Al4P3As in Amm2 (-1% biaxial strain in the (001) plane) was studied in LDA, where its effective mass of electrons equals 0.31 m0.
Within GGA-PBE, NbInCs₄Br₁₂ in R3̄m (-0.8% uniaxial strain along [11-20]) (remark: doubtful) is found to have a hole effective mass m_h* harmonically averaged over directions of 2.314 m0.
Within GGA-PBE, HgK₂SiSe₄ in I4̄ is found to have an effective mass of electrons of 0.31 m0.
Within LDA, ZnSn₂CdO₄ in P4mm (remark: doubtful: it includes the strain energy of another functional's geometry) is found to have a heat of formation of -1.34 eV per atom.
SnAlLi₅Ag in R3m (-1.6% uniaxial strain along [0001]) was studied in PET-OMAD-S (machine-learned potential), where its V/N equals 16.4 Å³/atom.
B-phase vanadium dioxide (+2.25% shear strain between [010] and [100]) was studied in LDA, where its magnetic moment equals 0.33 μB/atom.
Nb₂CN in Fd3̄m was studied in r²SCAN (remark: doubtful: it includes the strain energy of another functional's geometry), where its heat of formation equals -0.97 eV per atom.
SnSe in F-43m was studied in LDA, where its relative total energy (Pnma phase taken as zero) equals 360.1 meV atom⁻¹.
ScRu2 in P63/mmc was studied in GGA-PBE (remark: doubtful: it includes the strain energy of another functional's geometry), where its heat of formation equals -0.37 eV per atom.
AlGa₂As₃ in I4̄m2 was studied in GGA-PBEsol, where its min. optical phonon freq. at Γ (imag. as negative) equals 69.25 1/cm.
InYN₂ in C2/m was studied in GGA-PBEsol, where its lattice parameter a equals 17.45 angstrom, its cell length b equals 3.378 angstrom, its c lattice constant equals 5.800 angstrom, its density ρ equals 7.127 g/cm^3, its avg. NN distance r_NN equals 2.346 angstrom and its angle β between the conventional lattice vectors a and c equals 108.6 degrees.
Nb₃TaP₄ in P1 (Cm order) was studied in GGA-PBE, where its total-energy difference E − E(ordered C2) equals -0.128 meV atom⁻¹.
hexagonal tantalum disilicide was studied in PET-MAD-S 1.6 (machine-learned potential), where its V/N equals 14.2 Å³/atom. Experimentally, it has a volume of 14.47 Å³/atom (diffraction).
Cd₇SSe₂Te₄ in Cm (+1.6% biaxial strain in the (001) plane, other dimensions held) was studied in Stillinger-Weber (force field), where its strain energy E_s equals 5.196 meV atom⁻¹ and its ⟨σ_∥⟩ (tension positive) equals 1.653 GPa.
SiSn in P6₃/mmc was studied in PET-OMAD-S (machine-learned potential), where its Voigt–Reuss–Hill shear modulus equals 23.45 GPa, its E_VRH equals 62.99 GPa, its relative total energy (Pmm2 phase taken as zero) equals 189.5 meV atom⁻¹, its Poisson's ratio (Hill) equals 0.343, its isotropic aggregate V_P equals 4.225 km/s and its speed of sound (shear waves, polycrystal) equals 2.064 km/s.
A sheet of Sb2OTe2 (+1.5% biaxial strain in its plane) was studied in GGA-PBE, where its effective mass of electrons equals 0.85 m0.
Within r²SCAN, orthorhombic Mn₂Ca₃O₇ in Cmc2₁ (-1.5% uniaxial strain along [001]) is found to have an effective mass of electrons of 0.64 m0.
CsCl-type cobalt monosilicide (at 1.5 GPa) was studied in r²SCAN (remark: without LO-TO splitting), where its highest Γ-point phonon frequency equals 300 1/cm. Experiment gives CoSi (P213) at ambient pressure a highest zone-centre phonon of 420 cm⁻¹ (single crystal, infrared reflectivity).
InAuCs₂Br₆ in Fm3̄m (on the lattice of Rb2AuInBr6) was studied in GGA-PBE, where its avg. NN distance r_NN equals 3.002 angstrom and its mean distance between the cesium site and the 12 closest atoms equals 3.925 angstrom.
Within RPBE, an atomically thin sheet of Sn₂SSe₃ is found to have a hole effective mass m_h* harmonically averaged over directions of 0.387 m0.
YScN₂ in P4/mmm (on the lattice of ScInN2) was studied in GGA-PBEsol, where its B_0 equals 248 GPa.
Within SevenNet-0 (machine-learned potential), Al₂Ni in P3̄m1 is found to have a min. optical phonon freq. at Γ (imag. as negative) of 170.2 1/cm.
LuMn3CoC in P6/mmm was studied in GGA-PBE, where its highest spin moment of any atom equals 1.930 Bohr magnetons.
Within r²SCAN, Sn2GeSi3N8 in Pm is found to have a lattice parameter a of 7.885 angstrom, a cell length b of 3.097 angstrom, a c lattice constant of 7.951 angstrom, a density ρ of 4.850 g/cm^3, an avg. NN distance r_NN of 1.809 angstrom and an angle β between the conventional lattice vectors a and c of 116.7 degrees.
Within AM05, Sr₃Ba₃Cs₂ in R3m is found to have a DOS near E_F (about ±0.2 eV) of 1.283 states/eV per atom.
CuAu-ordered AlGaN₂ in P4̄m2 (-1.5% uniaxial strain along [001]) was studied in LDA, where its V/N equals 10.6 Å³/atom.
Within r²SCAN, an atomically thin sheet of zirconium molybdate is found to have a computed E_g (direct) of 3.801 eV.
Within B3LYP, cubic potassium hexachlorotellurate (at 4 GPa) is found to have a computed E_g of 3.24 eV.
Within GGA-PBEsol, Fe₂CaP₂ in I4/mmm is found to have a density ρ of 5.115 g/cm^3, an avg. NN distance r_NN of 2.345 angstrom, a lattice parameter a of 3.793 angstrom, a c lattice constant of 9.645 angstrom and a mean distance between the calcium site and the 22 closest atoms of 3.211 angstrom. When Fe2CaP2 (I4/mmm) is measured, a = 3.855, c = 9.985 Å.
Within non-SCC DFTB+LJ (tight binding), C₅Si in P3m1 is found to have a hole effective mass m_h* harmonically averaged over directions of 0.531 m0.
AlSc₃YN₅ in Cm was studied in PET-OMat-S (machine-learned potential), where its heat of formation equals -1.67 eV per atom.
Al₆CuPt₂ in I4/mmm (-0.75% biaxial strain in the (001) plane) was studied in GGA-PBE, where its strain along the (001) plane normal equals 0.894 %.